Simulation summary

In-Sn-Bi compound InSnBi (space group F-43m, #216), (110) surface plane, 12.9 Å thick film
functional: SG4
density of states within about 0.2 eV of the Fermi energy: 0.439 states/eV per atom

Ga6InAlTe4Se4 (space group P1, #1)
functional: rev-vdW-DF2
atomic volume: 28.5 Å³ per atom

MoW3S4Te4 (space group Cm, #8)
functional: r²SCAN+rVV10
atomic volume: 22.7 Å³ per atom

Ir3Ru3Zr2HfSc3 (space group Imm2, #44)
functional: r²SCAN
atomic volume: 16.9 Å³ per atom

In3GaAs4 (space group R3m)
functional: CAM-B3LYP
calculated maximum gap around the Fermi energy: 2.452 eV
calculated HOMO-LUMO gap: 2.452 eV
expt.: In0.75Ga0.25As (alloy, F-43m): band gap = 0.57 eV (12 K, band-to-band photoluminescence peak)

LaY5Sb6 (space group C2/m), (010) surface, 19.6 Å film
functional: GGA-PBEsol
density of states within about 0.2 eV of the Fermi energy: 0.248 states/eV per atom

Rb-K-Bi compound RbK2Bi (space group P-6m2, #187), (11-20) surface plane, 6.2 Å thick film
functional: PET-MAD-S 1.6 (machine-learned potential)
surface energy γ: 0.19 J/m2

iron gallium germanide (Fe6GaGe) (space group P-6m2, #187), neutral N in an interstitial position (N_i), supercell of 24 atoms
functional: GGA-PBEsol
density of states within about 0.4 eV of the Fermi energy: 0.898 states/eV per atom
spin polarization near the Fermi level: -21.87 %
total spin moment per cell: 34.07 μB
maximum spin magnetic moment on a single atom: 2.192 μB

tetradymite-type Bi2Te2Se (space group R-3m, #166), Si replacing Te (SiTe), site fraction 1/14
functional: HSE06+D3(BJ)
remark: doubtful: the k-points may have missed a band edge, or a crossing of bands
calculated HOMO-LUMO gap: 0.553 eV

SiO2 (space group P21/c), Ga substituting for Si (site 3 of 4), 1 in 16
functional: MACE-MPA-0 (machine-learned potential)
substitution energy E_sub: 4.41 eV

barium bismuth sulfide (Ba2Bi2S5) (space group C2/m, #12), neutral vacant S site (VS) (site 2 of 3), supercell of 36 atoms
functional: DD-r²SCANH+SOC
calculated maximum gap around the Fermi energy: 0.906 eV
calculated HOMO-LUMO gap: 0.906 eV

InLaOSe2 (101) (space group P4/nmm, #129), 7.8 Å thick film
functional: N12
ionization potential (IP): 3.94 eV

yttrium palladium phosphide (YPd4P2) (space group P42/mnm, #136), neutral Y self-interstitial (Y_i), supercell of 28 atoms
functional: r²SCAN
greatest distance moved by any host atom: 1.382 Å

Nb-Ni-Al compound NbNi2Al (space group P4/mmm, #123), (110) surface plane, 13.7 Å thick film
functional: r²SCAN+rVV10
density of states within about 0.2 eV of the Fermi energy: 0.582 states/eV per atom

cesium copper sulfide (CsCuS) (space group Cmcm, #63), (100) surface plane, 5.3 Å thick film
functional: HSE
calculated smallest direct gap: 2.218 eV

zirconium titanium molybdenum carbide (Zr3TiMoC5) (space group Cm, #8)
functional: TM
density of states within about 0.4 eV of the Fermi energy: 0.252 states/eV per atom